Calculations on Cd₃ZnSe₂Te₂ in Cm, #8 with r²SCAN yield a cell volume per atom of 30.2 Å³ per atom.
With r²SCAN, we obtain for SnGeTe2 in P4/mmm a cell volume per atom of 29.6 Å³ per atom.
With GGA-PBE, we obtain for PbSi5N8 in R-3m a cell volume per atom of 9.6 Å³ per atom.
With PET-OMAD-S (machine-learned potential), we obtain for tetragonal hafnia (+1% uniaxial strain along [001]) a cell volume per atom of 11.0 Å³ per atom. When unstrained HfO2 (P21/c) is measured, the volume is 11.53 Å³/atom (diffraction).
Calculations on ZrRh in Pm-3m, #221 with DFT-LDA yield a cell volume per atom of 16.8 Å³ per atom. In the lab, it shows a volume of 17.89 Å³/atom (diffraction).
Calculations on rhenium trioxide in P6₃22, #182 (-1.5% biaxial strain in the (0001) plane) with GGA-PBE yield a cell volume per atom of 11.3 Å³ per atom. In the lab, unstrained ReO3 (Pm-3m) shows a volume of 13.02 Å³/atom (diffraction).
With GGA-PBE, we obtain for strontium iodide in Pnma, #62 (-0.75% uniaxial strain along [100]) a cell volume per atom of 44.8 Å³ per atom. In experiments on unstrained SrI2 (Pnma), the volume is 42.38 Å³/atom (diffraction).
With GGA-PBE, we obtain for TaNbN2 in Pmm2 (at 6 GPa) a cell volume per atom of 10.7 Å³ per atom.
Calculations on MgCd₂ZnSe₄ in R3m, #160 with SevenNet-0 (machine-learned potential) yield a cell volume per atom of 27.6 Å³ per atom.
Calculations on Pd in Fm-3m with GGA-PBE yield a cell volume per atom of 15.3 Å³ per atom. Experiment gives it a volume of 14.71 Å³/atom (diffraction).
With GGA-PBEsol, we obtain for HfTi₂NiSi₄ in Pm, #6 (+1.5% biaxial strain in the (100) plane) a cell volume per atom of 15.0 Å³ per atom.
With LAK, we obtain for C11b Hf₂Cu a cell volume per atom of 19.4 Å³ per atom. Experiment gives it a volume of 18.64 Å³/atom (diffraction).
Calculations on AlGa₃O₆ in R3, #146 with GFN1-xTB (tight binding) yield a cell volume per atom of 10.3 Å³ per atom.
Calculations on GaAs in R-3m with GGA-PBE yield a cell volume per atom of 24.4 Å³ per atom. When GaAs (F-43m) is measured, the volume is 22.59 Å³/atom (diffraction).
Calculations on Sc2InN3 in I4/mmm with DFT-LDA yield a cell volume per atom of 11.4 Å³ per atom.
Calculations on β-tin nitride with GGA-PBE yield a cell volume per atom of 17.2 Å³ per atom.
With RPBE, we obtain for HfTiN2 in P4/mmm a cell volume per atom of 11.0 Å³ per atom.
Calculations on Li₆CdCl₈ in Fm-3m, #225 with DFT-LDA yield a cell volume per atom of 17.0 Å³ per atom.
Calculations on InNbCSn in P3m1, #156 (at 0.5 GPa) with GGA-PBE yield a cell volume per atom of 20.5 Å³ per atom.
With DFT-LDA, we obtain for TaSi in Cmmm, #65 a cell volume per atom of 15.1 Å³ per atom.
Calculations on BaSrNb₂O₆ in P4/mmm, #123 with SevenNet-l3i5 (machine-learned potential) yield a cell volume per atom of 14.0 Å³ per atom.
With GFN1-xTB (tight binding), we obtain for GaB₄N₅ in R3m, #160 (-1% biaxial strain in the (10-10) plane) a cell volume per atom of 6.9 Å³ per atom.
Calculations on Cd2Sb2O7 in Fd-3m with GGA-PBEsol yield a cell volume per atom of 12.5 Å³ per atom.
Calculations on body-centered tetragonal indium (+2.4% biaxial strain in the (001) plane) with PET-MAD-S 1.6 (machine-learned potential) yield a cell volume per atom of 26.4 Å³ per atom. In experiments on unstrained In (I4/mmm), the volume is 25.49 Å³/atom (diffraction).
Calculations on TiNbN₂ in C2/m, #12 (+1.5% uniaxial strain along [010]) with rSCAN yield a cell volume per atom of 10.3 Å³ per atom.
With GGA-PBEsol, we obtain for La₃Mn₃Al₂C₂ in P-4m2, #115 (at 12 GPa) a cell volume per atom of 16.5 Å³ per atom.
Calculations on GeSiN2O in P21 (+1.5% biaxial strain in the (010) plane) with MACE-MPA-0 (machine-learned potential) yield a cell volume per atom of 13.6 Å³ per atom.
Calculations on Cu₂InAlO₄ in P-3m1, #164 with LDA+U yield a cell volume per atom of 11.5 Å³ per atom.
Calculations on BaAl4 in I4/mmm (+4.5% biaxial strain in the (001) plane) with PET-MAD-S 1.6 (machine-learned potential) yield a cell volume per atom of 25.0 Å³ per atom.
With GGA-PBEsol, we obtain for SnSi₇Ge₈ in P-4m2, #115 a cell volume per atom of 22.2 Å³ per atom.
Calculations on WMoO₆ in P4/mmm, #123 (at 7.5 GPa) with DFT-LDA yield a cell volume per atom of 13.1 Å³ per atom.
Calculations on Al₂B₃N₅ in Cm, #8 (-4.5% biaxial strain in the (001) plane) with GGA-PBE yield a cell volume per atom of 8.3 Å³ per atom.